Computed values

AgCuCoSn (#216) / MACE-MPA-0 (machine-learned potential) / volume per atom 15.4 A^3/atom
GaBAsSb (R3m), at 1 GPa / DFT (PBEsol) / volume per atom 19.1 A^3/atom
Sr2Mn2O5 (#55), ferromagnetic configuration / DFT (PBEsol) / volume per atom 12.4 A^3/atom [observed: Sr2Mn2O5 (Pbam): volume 12.58 Å³/atom (diffraction)]
ZrN (#194), atoms initially in the NiAs-type arrangement / MACE-MPA-0 (machine-learned potential) / volume per atom 12.6 A^3/atom [observed: ZrN (Fm-3m): volume 11.99 Å³/atom (diffraction)]
Sr2AsF (P4/mmm), -1% biaxial strain in the (001) plane / DFT (PBEsol) / volume per atom 25.0 A^3/atom
Ta2Nb3N5 (#12), pressure: 12 GPa / DFT (PBEsol) / volume per atom 10.2 A^3/atom
CSi9 (#82) / r2SCAN meta-GGA / volume per atom 17.6 A^3/atom
Ge8S3Se2Te3 (#12) / SevenNet-l3i5 (machine-learned potential) / volume per atom 23.6 A^3/atom
MgCd2HgS4 (#38) / DFT (PBE) / volume per atom 25.5 A^3/atom
NaMnSn3O8 (Cm) / PBE+U / volume per atom 13.8 A^3/atom
InGa2N3 (#8), (001) in-plane biaxial strain of -3% / PET-OMAD-S (machine-learned potential) / volume per atom 12.3 A^3/atom
NaLaHf2O6 (#121) / PET-OMat-S (machine-learned potential) / volume per atom 13.5 A^3/atom